First-principles data

When SnCdCu2O4 (P-3m1) is calculated with PBEsol+D3(BJ), the magnetization M is 0.0 μ_B/atom.

We ran AM05 on cubic cadmium difluoride ((111) in-plane biaxial strain of +0.8%) and found that its theoretical E_g^dir is 3.354 eV. Measurements on unstrained CdF2 (Fm-3m) find a smallest direct gap of 8.7 eV.

We ran GGA-PBE on Ni2GeSi (Pmc2_1) and found that its average volume per atom is 13 Å³ per atom.

When ScTaO4 (P-4m2) is calculated with HSE, the theoretical electronic band gap is 4.1 eV.

We ran GGA-PBEsol on Tl6Mo (Fm-3m) and found that its D(E) averaged from about 0.2 eV below to about 0.2 eV above E_F is 0.982 states/eV per atom.

We ran GGA-PBEsol on MnFe2Co2 (Fmmm) (+2.25% biaxial strain in the (001) plane, other dimensions held) and found that its D(E) averaged from about 0.2 eV below to about 0.2 eV above E_F is 1.166 states/eV per atom, its spin polarization near E_F is 6.35 %, its maximum local spin moment is 2.464 μB and its mean in-plane stress σ_∥ (positive = tensile) is 8.700 GPa.

When Ti2Zr2HfN5 (R-3m) is calculated with GGA-PBEsol, the a-axis lattice constant is 3.119 Å, the unit-cell parameter c is 38.20 Å, the mass density is 8.154 g/cm3, the average nearest-neighbor distance is 2.185 Å, the smallest first-neighbour distance of nitrogen is 2.141 Å and the maximum first-shell bond length around nitrogen is 2.278 Å.

When Sn3S2Se (I4/mmm) (on the lattice of Pb3S2Se) is calculated with GGA-PBEsol, the average nearest-neighbor distance is 2.914 Å and the Sn-site bond length averaged over the 6 nearest neighbours is 2.982 Å.

We ran PET-OMat-S (machine-learned potential) on NiCoFe2 (P-6m2) and found that its lowest q = 0 optical phonon frequency ν_opt (minus sign if imaginary) is 105.6 cm⁻¹.

We ran PBEsol0 on rocksalt common salt (Fm-3m) and found that its theoretical E_g^dir is 7.159 eV. As measured, it has a band gap of 8.97 eV.

We ran GGA-PBE on ScAlN2 (R-3m) (+2% biaxial strain in the (11-20) plane, other dimensions held) and found that its reciprocal of the direction-averaged inverse hole effective mass is 0.472 m_e, its elastic strain energy is 12.87 meV atom⁻¹ and its mean in-plane stress σ_∥ (positive = tensile) is 10.11 GPa.

When CoFe2V (P4/mmm) ([100] axis strained uniaxially by +0.75%) is calculated with rev-vdW-DF2 (remark: doubtful), the D(E) averaged from about 0.2 eV below to about 0.2 eV above E_F is 1.040 states/eV per atom, the mean magnitude of the group velocity on the Fermi surface is 2.158 10⁵ m/s, the spin polarization near E_F is -68.69 % and the maximum local spin moment is 1.721 μB.

We ran PET-OMAD-S (machine-learned potential) on Bi2Hg (P6/mmm) and found that its ΔE_f is 0.0 eV atom⁻¹.

We ran DFT-LDA on Pd3Co3FeMn (Pmmm) and found that its a-axis lattice constant is 3.612 Å, its b is 3.643 Å, its unit-cell parameter c is 7.256 Å, its mass density is 10.55 g/cm3, its average nearest-neighbor distance is 2.515 Å and its smallest first-neighbour distance of palladium is 2.519 Å.

When CdAlGaTe4 (I-4) is calculated with SevenNet-l3i5 (machine-learned potential) (remark: without LO-TO splitting), the top zone-centre optical mode is 303 cm⁻¹.

We ran SCAN on CaB2PtO6 (R-3) (+1% biaxial strain in the (10-10) plane) (remark: doubtful) and found that its CBM effective mass is 2.36 m_e.

When InAgBa2O4 (P4/mmm) is calculated with GGA-PBE, the mean electronic dielectric constant ε_∞ is 4.811 and the static refractive index n(0) averaged over directions is 2.193.

When Sn4As3 (R-3m) ([1-100] axis strained uniaxially by +1.2%) is calculated with optB88-vdW, the theoretical electronic band gap is 0.0 eV. In the lab, unstrained Sn4As3 (laitakarite type, R-3m) shows a band gap of 0 eV (a metal, no gap).

When TaNb2VO10 (Pm) (-1% uniaxial strain along [100]) is calculated with GGA-PBEsol, the theoretical E_g^dir is 1.762 eV.

We ran GGA-PBE on a sheet of SnSeTe and found that its D(E) averaged from about 0.2 eV below to about 0.2 eV above E_F is 0.696 states/eV per atom.

When Hf2CaSrO6 (P4/mmm) (at 3 gigapascals) is calculated with LAK (remark: doubtful), the reciprocal of the direction-averaged inverse hole effective mass is 1.280 m_e.

When Ga2Y (P6/mmm) is calculated with revTPSS (remark: doubtful: it includes the strain energy of another functional's geometry), the ΔE_f is -0.8 eV atom⁻¹. Measurements on Ga2Y (P6/mmm) find a formation enthalpy of -204.3 kJ/mol, or -0.7058 eV/atom (powder, high-temperature direct synthesis calorimetry).

We ran GGA-PBE on AlLa3B (Pm-3m) (constrained to the La3AlC lattice) and found that its average nearest-neighbor distance is 2.817 Å and its B-site bond length averaged over the 6 nearest neighbours is 2.601 Å.

We ran SevenNet-0 (machine-learned potential) on a sheet of Mo2SSe3 (+4% uniaxial strain along a shortest lattice vector, other dimensions held) (remark: without LO-TO splitting) and found that its top zone-centre optical mode is 377 cm⁻¹.

We ran PBE+D3 on zinc-blende GaP (F-43m) (-2% uniaxial strain along [110]) and found that its reciprocal of the direction-averaged inverse hole effective mass is 0.221 m_e, its elastic strain energy is 3.640 meV atom⁻¹ and its uniaxial stress σ (positive in tension) is -2.791 GPa. As measured, unstrained GaP (cubic, F-43m) has a hole mass of 0.6 m_e.

We ran PBE+D3(BJ) on Hf2SSe3 (P3m1) and found that its lowest q = 0 optical phonon frequency ν_opt (minus sign if imaginary) is 23.83 cm⁻¹.

We ran WC on KMgBiH6 (P3m1) and found that its average volume per atom is 15 Å³ per atom.

We ran SevenNet-l3i5 (machine-learned potential) on Ag3W4 (Fmm2) ([001] axis strained uniaxially by -4.5%) and found that its elastic strain energy is 22.44 meV atom⁻¹ and its uniaxial stress σ (positive in tension) is -8.774 GPa.

When VTaO5 (P2_1/m) (at 5 gigapascals) is calculated with MACE-MPA-0 (machine-learned potential), the average volume per atom is 13 Å³ per atom. When VTaO5 (Pnma) at ambient pressure is measured, the volume is 16.19 Å³/atom (diffraction).

We ran SCAN on BiMnLaO (P4/nmm) (at 4 gigapascals) and found that its magnetization M is 0.0 μ_B/atom.

We ran PET-OMat-S (machine-learned potential) on PdZrSi2 (Pmn2_1) and found that its shear modulus (VRH average) is 52.97 GPa, its E_VRH is 141.5 GPa, its Voigt-Reuss-Hill Poisson ratio ν_VRH is 0.336, its longitudinal sound speed in the polycrystalline material is 5.682 km s⁻¹, its aggregate shear-wave velocity V_S is 2.826 km s⁻¹ and its Θ_D (elastic) is 375.6 K.

We ran r²SCAN on CsTeSeO6 (Imma) (remark: doubtful: it includes the strain energy of another functional's geometry) and found that its ΔE_f is -1.1 eV atom⁻¹.